First-principles data

crystal	symmetry	functional	B_0 [GPa]	expt.
C14 Laves phase ZrRu₂	-	r2SCAN	233	-
BaSnO₃	R3̄	r2SCAN	104	BaSnO3 (Pm-3m): bulk modulus 145.8 GPa (polycrystal, 95% dense, ultrasonic pulse-echo)
C₇H₈O₂S	P1̄	r²SCAN+rVV10	14	-
Pd₄InBi	C2/m	r2SCAN	126	-